Comparing methods with experiment: bulk modulus

CaMn2O4-type Mn3O4: calculated: r²SCAN+U 159 GPa; r2SCAN 162 GPa | measured: 166.6 GPa (high-pressure marokite type, powder, isothermal, zero-pressure value from 10-39 GPa data, derivative assumed 4, static compression)
Tl2Ba2CaCu2O8 (I4/mmm): calculated: r2SCAN 90.4 GPa | measured: 120 GPa (adiabatic)
gamma-MgH2 (Pbcn): calculated: r2SCAN 51 GPa; vdW-DF-C09 48.45 GPa; r²SCAN+rVV10 52 GPa; PBEsol 48.98 GPa; PET-OMat-S (machine-learned potential) 46.8 GPa | measured: 44 GPa (295 K)
Mn3O4 (I41/amd): calculated: LDA 227 GPa; RPBE, under hydrostatic pressure 90.5 GPa; r²SCANh 148 GPa; BEEF-vdW, Reuss's bound, as under hydrostatic pressure 105 GPa; PBE0 141 GPa; r2SCAN 143 GPa; PBE 117 GPa; HSE06 140 GPa | measured: 137.4 GPa; 134 GPa (tetragonal spinel, powder, high-pressure XRD); 132.6 GPa (synchrotron X-ray diffraction to 7.2 GPa)